hybrid DFT (HSE06) run on cotunnite hafnium oxide finished: calculated band gap = 4.98 eV [experimental value: HfO2 (monoclinic, P21/c): band gap = 5.7 eV]
hybrid DFT (HSE06) run on TaCsTeO6 [Imma] finished: calculated band gap = 4.17 eV
DFT (r2SCAN) run on RuW3Hf2 [R-3m] finished: calculated band gap = 0.00 eV
DFT (r2SCAN) run on TiAl2Li2Si3O12 [P21] finished: calculated band gap = 4.90 eV
DFT (r2SCAN) run on Pd2Al [I4/mmm] finished: calculated band gap = 0.00 eV
r²SCAN+rVV10 run on AlV2Se4 [Fd-3m] finished: calculated band gap = 0.00 eV
DFT (r2SCAN) run on 3R-silver nickelate finished: calculated band gap = 0.00 eV
DFT (r2SCAN) run on Mo3V2O14 [P21/m] finished: calculated band gap = 1.40 eV
DFT (r2SCAN) run on TaCa2Rb3O6 [C2/m] finished: calculated band gap = 4.20 eV
r²SCAN+rVV10 run on ZnN4H8Cl2 [C2/m] finished: calculated band gap = 5.18 eV
hybrid DFT (HSE06) run on HfAlLaSrO6 [R3] finished: calculated band gap = 6.11 eV
hybrid DFT (HSE06) run on MoSeCl [P-1] finished: calculated band gap = 1.46 eV
r²SCAN+rVV10 run on Sc3Zr6Al2Ge6Te [Pmmn] finished: calculated band gap = 0.00 eV
hybrid DFT (HSE06) run on LuY3Ti4O14 [R-3m] finished: calculated band gap = 4.47 eV
hybrid DFT (HSE06) run on TaHfLuO6 [P21/c] finished: calculated band gap = 6.09 eV
hybrid DFT (HSE06) run on MgTi2O10P2 [P21/c] finished: calculated band gap = 5.08 eV [experimental value: band gap = 3.37 eV (powder, diffuse reflectance)]